Simulation summary

## O1-NiO2 (P-3m1), started as C2/m
rev-vdW-DF2 results
atomic volume: 9.8 Å^3/atom

## SrNiAl2 (Cmcm, No. 63)
r2SCAN results
atomic volume: 20.8 Å^3/atom

## ZrNiAuSi2 (I-4m2, No. 119)
r2SCAN results
atomic volume: 15.3 Å^3/atom

## SrSnO3 (strontium stannate) (Imma, No. 74), +1% biaxial strain in the (100) plane
PBEsol results
atomic volume: 13.5 Å^3/atom
experiment: unstrained SrSnO3 (Pnma): volume = 13.07 Å³/atom (diffraction)

## HfGeSi2O8 (P3, No. 143)
TPSS results
atomic volume: 19.1 Å^3/atom

## Cr3Si-type Mo3Pt
PET-MAD-S 1.6 (machine-learned potential) results
atomic volume: 15.5 Å^3/atom
experiment: volume = 15.50 Å³/atom (diffraction)

## Co5Al6 (Immm), -0.8% uniaxial strain along [100]
r2SCAN results
atomic volume: 12.1 Å^3/atom

## Ta2Si (I4/mcm)
r2SCAN results
atomic volume: 16.0 Å^3/atom

## Ta2Ni3PdAu2 (Ibam, No. 72), Ibam order with 50% unlike pairs
EAM (force field) results
atomic volume: 14.8 Å^3/atom

## PtAg (R-3m), at 7.5 GPa
r2SCAN results
atomic volume: 15.5 Å^3/atom

## ordered SnSe0.25S0.75 (Pm, No. 6), -3.6% biaxial strain in the (010) plane
N12 results
atomic volume: 23.5 Å^3/atom

## delta-AuSn, -1% biaxial strain in the (0001) plane
HSE06 results
atomic volume: 22.7 Å^3/atom
experiment: unstrained AuSn (P63/mmc): volume = 22.35 Å³/atom (diffraction)

## UFe3B2 (P6/mmm, No. 191)
rSCAN results
atomic volume: 10.4 Å^3/atom
experiment: volume = 11.04 Å³/atom (diffraction)

## Hf2NbSnS8 (P2/m, No. 10), +1% uniaxial strain along [001]
r2SCAN+D3(BJ) results
atomic volume: 21.9 Å^3/atom

## TiSiO4 (titanium orthosilicate) (F-43m, No. 216)
SevenNet-l3i5 (machine-learned potential) results
atomic volume: 21.0 Å^3/atom

## Sc3CoGa3Ge2 (P-62m, No. 189), -0.75% uniaxial strain along [1-100]
PBEsol results
atomic volume: 16.2 Å^3/atom

## Sc4PtCdAlGa (R3m, No. 160)
PBEsol results
atomic volume: 18.9 Å^3/atom

## Ru2Ir9Co (P4/mmm, No. 123), at 4.5 GPa
r2SCAN results
atomic volume: 13.8 Å^3/atom

## CO2 (carbon dioxide) (Pbcn, No. 60), at 3 GPa
vdW-DF3-opt2 results
atomic volume: 11.8 Å^3/atom
experiment: CO2 (Pa-3) at ambient pressure: volume = 14.82 Å³/atom (150 K, diffraction)

## TiPtO4 (Cmmm, No. 65)
SCAN+rVV10 results
atomic volume: 10.6 Å^3/atom

## YbFe2Ge2 (I4/mmm, No. 139), spins ferromagnetic
PBEsol results
atomic volume: 15.4 Å^3/atom

## GaP5 (C2/c, No. 15), at 6 GPa
rev-vdW-DF2 results
atomic volume: 15.7 Å^3/atom

## Ta2MnPd9 (I4/mmm, No. 139), +2.4% uniaxial strain along [100]
PBEsol results
remark: not the ground state
atomic volume: 14.9 Å^3/atom

## TaCoNi2 (Amm2), +3% biaxial strain in the (001) plane
EAM (force field) results
atomic volume: 12.4 Å^3/atom

## MnNiGa2 (P4/mmm)
WC results
atomic volume: 12.4 Å^3/atom

## U2PdC2 (I4/mmm, No. 139)
r2SCAN results
remark: doubtful
atomic volume: 15.9 Å^3/atom

## Tl4SnSe8 (R3m, No. 160)
PBEsol results
atomic volume: 28.7 Å^3/atom

## CuHf (Pm-3m, No. 221)
LDA results
atomic volume: 15.8 Å^3/atom

## Y6Bi5S (C2/m)
PBEsol results
atomic volume: 28.6 Å^3/atom

## LaRhP (P63/mmc, No. 194)
PBEsol results
atomic volume: 20.0 Å^3/atom

## rhombohedral chromium(III) selenide, -1% biaxial strain in the (0001) plane
PBEsol results
atomic volume: 19.1 Å^3/atom
experiment: unstrained Cr2Se3 (R-3): volume = 19.49 Å³/atom (diffraction)

## RuFeCo4 (Pmmm)
SevenNet-0 (machine-learned potential) results
atomic volume: 11.1 Å^3/atom